DFT results

* ordered InAl$_{0.5}$Ga$_{0.5}$S$_3$ (space group R3, #146): MACE-MPA-0 (machine-learned potential) Hill shear modulus 16.92 GPa, isotropic Young's modulus in the Voigt–Reuss–Hill (VRH) scheme 47.04 GPa, highest zone-center phonon frequency of the computed cell 327.8 1/cm, formation energy referenced to the R3c phases of InGaS$_3$ and InAlS$_3$ 1.201 meV/atom, VRH Poisson's ratio 0.390, longitudinal sound velocity v$_l$ (polycrystalline) 4.710 km s⁻¹
* HfCl4 (space group P2/c): optB88-vdW Hill shear modulus 9.96 GPa, isotropic Young's modulus in the Voigt–Reuss–Hill (VRH) scheme 25.26 GPa
* ordered PtGe$_{0.5}$Si$_{0.5}$ (space group Pmn2$_1$, #31): PET-OMAD-S (machine-learned potential) Hill shear modulus 59.36 GPa, isotropic Young's modulus in the Voigt–Reuss–Hill (VRH) scheme 160.0 GPa, VRH Poisson's ratio 0.348, longitudinal sound velocity v$_l$ (polycrystalline) 4.395 km s⁻¹, polycrystalline transverse sound velocity 2.125 km s⁻¹, θ$_D$^el 285.2 K
* NaLiSrGeS$_4$ (space group I$\bar{4}$, #82): r²SCAN Hill shear modulus 19.03 GPa, isotropic Young's modulus in the Voigt–Reuss–Hill (VRH) scheme 49.34 GPa, highest zone-center phonon frequency of the computed cell 398.8 1/cm, VRH Poisson's ratio 0.296, longitudinal sound velocity v$_l$ (polycrystalline) 4.714 km s⁻¹, polycrystalline transverse sound velocity 2.536 km s⁻¹
* ordered Zn$_{0.5}$Hg$_{0.5}$Te (space group P$\bar{4}$m2, #115): MACE-MPA-0 (machine-learned potential) Hill shear modulus 16.08 GPa, isotropic Young's modulus in the Voigt–Reuss–Hill (VRH) scheme 42.28 GPa, formation energy referenced to the F$\bar{4}$3m phases of HgTe and ZnTe 14.57 meV/atom, VRH Poisson's ratio 0.315, longitudinal sound velocity v$_l$ (polycrystalline) 3.026 km s⁻¹, polycrystalline transverse sound velocity 1.573 km s⁻¹
* ordered Ga$_{0.5}$Al$_{0.5}$Sb$_{0.5}$As$_{0.5}$ (space group I2$_1$2$_1$2$_1$, #24): PET-MAD-S 1.6 (machine-learned potential) Hill shear modulus 33.86 GPa, isotropic Young's modulus in the Voigt–Reuss–Hill (VRH) scheme 85.03 GPa, highest zone-center phonon frequency of the computed cell 350.6 1/cm, formation energy referenced to the P$\bar{4}$m2 phases of GaAlAs$_2$ and GaAlSb$_2$ 18.27 meV/atom
* Zr$_5$CN$_4$ (space group C2/m, #12): PET-OMAD-S (machine-learned potential) Hill shear modulus 138.8 GPa, isotropic Young's modulus in the Voigt–Reuss–Hill (VRH) scheme 347.5 GPa, VRH Poisson's ratio 0.252, longitudinal sound velocity v$_l$ (polycrystalline) 7.587 km s⁻¹, polycrystalline transverse sound velocity 4.370 km s⁻¹, θ$_D$^el 631.5 K
* rock-salt tantalum(IV) carbide (space group Fm$\bar{3}$m, #225): PET-OMat-S (machine-learned potential) Hill shear modulus 178.6 GPa, isotropic Young's modulus in the Voigt–Reuss–Hill (VRH) scheme 452.4 GPa, elastic modulus C$_{11}$ 667.0 GPa, elastic modulus C$_{12}$ 151.3 GPa, elastic modulus C$_{44}$ 139.2 GPa; vs lab value: shear modulus 221 GPa, Young's modulus 560 GPa, C11 595 GPa (B1, single crystal, ultrasonics), C12 150 GPa (B1, single crystal, neutron data), C44 190 GPa (B1, single crystal, neutron data)
* ordered In$_{0.4}$Ga$_{0.2}$Al$_{0.4}$N (space group Imm2, #44): PET-OMat-S (machine-learned potential) Hill shear modulus 85.97 GPa, isotropic Young's modulus in the Voigt–Reuss–Hill (VRH) scheme 216.8 GPa, VRH Poisson's ratio 0.261, estimated Vickers hardness (empirical correlation) 12.98 GPa, longitudinal sound velocity v$_l$ (polycrystalline) 6.966 km s⁻¹, polycrystalline transverse sound velocity 3.962 km s⁻¹
* HfTi4N5 (space group I4/m): PET-OMat-S (machine-learned potential) Hill shear modulus 146.1 GPa, isotropic Young's modulus in the Voigt–Reuss–Hill (VRH) scheme 369.9 GPa, elastic modulus C$_{11}$ 486.1 GPa, elastic modulus C$_{12}$ 154.9 GPa, elastic modulus C$_{13}$ 141.8 GPa, elastic modulus C$_{33}$ 526.8 GPa; vs lab value: Ti0.8Hf0.2N (alloy, Fm-3m): Young's modulus 447 GPa (film, Berkovich nanoindentation)
* rubidium graphite (space group P6/mmm, #191): PET-MAD-S 1.6 (machine-learned potential) Hill shear modulus 48.43 GPa, isotropic Young's modulus in the Voigt–Reuss–Hill (VRH) scheme 122.1 GPa, elastic modulus C$_{11}$ 451.9 GPa, elastic modulus C$_{12}$ 95.14 GPa, elastic modulus C$_{13}$ -4.18 GPa, elastic modulus C$_{33}$ 54.18 GPa
* ordered Sn$_{0.1}$Ge$_{0.1}$Si$_{0.8}$C (space group C222, #21): PET-OMat-S (machine-learned potential) Hill shear modulus 163.5 GPa, isotropic Young's modulus in the Voigt–Reuss–Hill (VRH) scheme 381.8 GPa, highest zone-center phonon frequency of the computed cell 880.3 1/cm, formation energy referenced to the I$\bar{4}$m2 phases of SnSi$_4$C$_5$ and GeSi$_4$C$_5$ 4.173 meV/atom